Simulation summary

With EAM (force field), we obtain for CuCo7 (space group Cmm2) a wavenumber of the lowest-lying optical phonon at the Brillouin zone centre (negative if imaginary) of 128.2 cm^-1.
With LDA (VWN), we obtain for 1T-hafnium(IV) sulfide (space group P-3m1) (-2% equibiaxial strain in (0001)) a calculated min. direct gap of 1.492 eV.
With optB88-vdW, we obtain for Ta2NbAl6 (space group C222) an average DOS within approximately ±0.2 eV of the Fermi level of 0.738 states/eV per atom.
Calculations on Li2AgAl (space group Fm-3m) with LDA yield a heat of formation of -0.19 eV per atom.
Calculations on AlGeSiO6 (space group P2) (+1.6% (001) biaxial strain, out-of-plane dimension fixed) with GGA-PBEsol yield an average DOS within approximately ±0.2 eV of the Fermi level of 0.739 states/eV per atom.
Calculations on TiSn3Se8 (space group C2/m) (-1% equibiaxial strain in (100)) with PBE+D3(BJ) yield an energy difference ΔE with respect to the unstrained lattice of 1.711 meV atom⁻¹ and an average of the two in-plane principal stresses (tension taken as positive) of -0.989 GPa.
With HSE06, we obtain for rutile nickelous fluoride (space group P42/mnm) (+1.6% (001) biaxial strain, out-of-plane dimension fixed) a calculated min. direct gap of 5.929 eV and a maximum local spin moment of 1.786 Bohr magnetons. In the lab, unstrained NiF2 (P42/mnm) shows a band gap of 9.0 eV. In the lab, unstrained NiF2 (rutile, P42/mnm) shows an ordered moment of 2 μB (for Ni).
With GGA-PBEsol, we obtain for Au3CuSn4 (space group P-3m1) a volume of 21.4 Å^3/atom.
Calculations on SbBP2 (space group P3m1) with GGA-PBE yield an average DOS within approximately ±0.2 eV of the Fermi level of 0.314 states/eV per atom and an average Fermi velocity of 4.017 10⁵ m/s.
Calculations on potassium hexachlorotantalate(IV) (space group Fm-3m) with GGA-PBEsol yield an average DOS within approximately ±0.2 eV of the Fermi level of 0.777 states/eV per atom.
With r²SCAN, we obtain for dhcp metallic silver (-0.75% [1-100] uniaxial strain) a calculated E_g of 0.00 eV. In the lab, unstrained Ag (phase not stated) shows a band gap of 0 eV (a metal, no gap).
With GGA-PBE, we obtain for SnSi4C5 (space group P3m1) a heat of formation of 0.05 eV per atom.
Calculations on TaCuAl2 (space group I4/mmm) with PET-OMat-S (machine-learned potential) yield a bulk modulus of 126 GPa.
Calculations on ordered Cd0.5Zn0.5Te (space group P3m1) (-3% equibiaxial strain in (0001)) with bond-order (force field) (remark: without LO-TO splitting) yield a highest optical phonon frequency at Γ of 237 cm^-1.
Calculations on plumbous bromide (space group R-3m) (starting from R-3m structure 2) with LDA yield a calculated min. direct gap of 2.247 eV. In the lab, PbBr2 (Pnma) shows an optical gap of 3.97 eV (8 K, polarized reflectance).
With GGA-PBE, we obtain for Sn3GeSi (space group R3m) (-3% biaxial strain in the (0001) plane) an average of the two in-plane principal stresses (tension taken as positive) of -3.197 GPa.
Calculations on Ta2NbW2C5 (space group R-3m) (at a pressure of 5 GPa) with GGA-PBE yield an average DOS within approximately ±0.2 eV of the Fermi level of 0.327 states/eV per atom.
With PET-OMAD-S (machine-learned potential), we obtain for ordered W0.5Mo0.5N (space group P3m1) a shear modulus (VRH average) of 68.44 GPa, a Young's modulus (Voigt–Reuss–Hill average) of 189.5 GPa, an elastic constant C11 of 309.4 GPa, an elastic constant C12 of 195.5 GPa, an elastic constant C13 of 255.9 GPa and an elastic constant C33 of 623.4 GPa.
With r²SCAN, we obtain for BaSr2Ti3O9 (space group P4/mmm) (-0.8% biaxial strain in the (001) plane) an a-axis length of 3.910 angstrom, a lattice parameter c of 11.89 angstrom, a crystal density of 5.483 g/cm^3, a ⟨d_NN⟩ of 2.119 angstrom, a shortest O–X distance (X in the first shell) of 1.952 angstrom and a longest O bond length in the first coordination shell of 2.034 angstrom.
With PBE+D3(BJ), we obtain for CuAgBrI (space group R3m) a volume of 29.1 Å^3/atom.
With GGA-PBE, we obtain for TaTi2VSi4 (space group Pmmm) (-2.4% equibiaxial strain in (001)) a calculated E_g of 0.00 eV.
With PBE+U, we obtain for Pt4V2Nb2O13 (space group Imm2) a maximum local spin moment of 1.150 Bohr magnetons.
With r²SCAN, we obtain for AuGaSe2 (space group P-6m2) (remark: doubtful: it includes the strain energy of another functional's geometry) a heat of formation of -0.02 eV per atom.
With revPBE, we obtain for YAl4BN6 (space group P3m1) (at a pressure of 3 GPa) (remark: doubtful) a m_e* of 1.92 m_0.
With GGA-PBE, we obtain for a sheet of InGaSSe (+1% uniaxial strain along a shortest lattice vector) (remark: doubtful) an E_vac − E_CBM of 4.65 eV.
Calculations on BaCuTiO4 (space group I4mm) (at 8 GPa) with GGA-PBEsol yield a volume of 11.9 Å^3/atom.
Calculations on Pb6S3SeTe2 (space group P2/m) (-1.5% biaxial strain in the (001) plane) with GGA-PBE yield an energy difference ΔE with respect to the unstrained lattice of 2.797 meV atom⁻¹ and an average of the two in-plane principal stresses (tension taken as positive) of -1.010 GPa.
Calculations on cubic CsO4Cl with GGA-PBE (remark: without LO-TO splitting) yield a highest optical phonon frequency at Γ of 1013 cm^-1.
Calculations on tungsten(VI) sulfide (space group Pm-3m) (+1.5% equibiaxial strain in (001)) with optB88-vdW (remark: doubtful) yield a wavenumber of the lowest-lying optical phonon at the Brillouin zone centre (negative if imaginary) of -67.11 cm^-1.
With HSE06@PBE, we obtain for Ga5AlN6 (space group Cm) (-3.6% uniaxial strain along [010], other dimensions held) a calculated E_g of 3.40 eV.
With SevenNet-0 (machine-learned potential), we obtain for Mg3O2Se (space group P-3m1) a heat of formation of -1.94 eV per atom.
With GGA-PBE, we obtain for NiWMo2 (space group Cmm2) (-1.6% [100] uniaxial strain) an average DOS within approximately ±0.2 eV of the Fermi level of 0.761 states/eV per atom, an average Fermi velocity of 4.705 10⁵ m/s, an energy difference ΔE with respect to the unstrained lattice of 2.373 meV atom⁻¹ and a uniaxial stress σ (positive in tension) of -3.520 GPa.